Within LC-ωPBE, Ga6P2AsSb3 [P3m1] (+3.6% uniaxial strain along [0001], other dimensions held) is found to have a calculated band gap of 4.24 eV. Within DFT-LDA, monoclinic Rh-Co-Ga compound Rh₃CoGa₂ [P2/m, no. 10] (remark: doubtful: it includes the strain energy of another functional's geometry) is found to have an enthalpy of formation of -0.40 eV atom⁻¹. Within GGA-PBEsol, cubic Li-Mo-Os-Al compound LiMoOsAl [F-43m, no. 216] (biaxially strained by +1.2% in the (001) plane) (remark: without LO-TO splitting) is found to have a highest optical phonon frequency at Γ of 473 cm⁻¹. Within PBEsol0, wurtzite CdS [P63mc] (-1% uniaxial strain along [1-100]) is found to have a calculated smallest direct gap of 2.444 eV. Experimentally, unstrained CdS (hexagonal, P63mc) has a band gap of 2.42 eV. tetragonal strontium calcium ruthenium oxide (Sr₂CaRuO₆) [I4/m, no. 87] was studied in GGA-PBEsol, where its enthalpy of formation equals -2.26 eV atom⁻¹. tetragonal BeS (beryllium sulphide) [P4/nmm, no. 129] was studied in HSE06+D3, where its lattice parameter a equals 3.452 Å, its cell parameter along the c axis equals 5.371 Å, its density ρ equals 2.131 g/cm³, its mean nearest-neighbour distance equals 2.107 Å and its mean separation ⟨d⟩ between sulfur and its 4 closest neighbors equals 2.107 Å. Experimentally, BeS (cubic, F-43m) has a density of 2.36 g/cm³ (298 K). Within TM, MoTi2SiC4 [P3m1] is found to have a mean atomic volume of 12.3 Å³ per atom. Within r²SCAN, hexagonal nickel indium antimonide (Ni₆InSb) [P-6m2, no. 187] is found to have a mean atomic volume of 12.5 Å³ per atom. Within r²SCAN+SOC, Y3Zn2Si [P4/mmm] is found to have an electronic DOS in a window of about ±0.2 eV centered on the Fermi energy of 0.545 states/eV per atom. rhombohedral gold silver bromide (AuAgBr₆) [R-3, no. 148] was studied in HSE, where its mean atomic volume equals 29.7 Å³ per atom. Within HSE, ZnAl2Se4 [I-42m] (-1% biaxial strain in the (110) plane) (remark: without LO-TO splitting) is found to have a highest optical phonon frequency at Γ of 416 cm⁻¹. Within GGA-PBEsol, Hf3TiP4 [P3m1] (at 2.5 GPa) (remark: without LO-TO splitting) is found to have a highest optical phonon frequency at Γ of 414 cm⁻¹. Within DFT-LDA, hexagonal Ti-Nb-Al compound TiNbAl [P6₃/mmc, no. 194] (+3.6% [11-20]/[1-100] shear strain) is found to have an electronic DOS in a window of about ±0.2 eV centered on the Fermi energy of 0.470 states/eV per atom, a strain-induced change in total energy of 5.184 meV per atom and a τ of 2.825 GPa. rhombohedral barium titanium oxide (at 8 GPa) was studied in vdW-DF-cx, where its mean atomic volume equals 12.2 Å³ per atom. Measurements on BaTiO3 (R3m) at ambient pressure find a volume of 12.84 Å³/atom (diffraction). MgAgAs-type PtTiGe was studied in GW (G0W0 from HSE06), where its calculated smallest direct gap equals 2.366 eV. tetragonal Ni-Al compound NiAl₅ [I4/mcm, no. 140] was studied in r²SCAN, where its enthalpy of formation equals -0.25 eV atom⁻¹.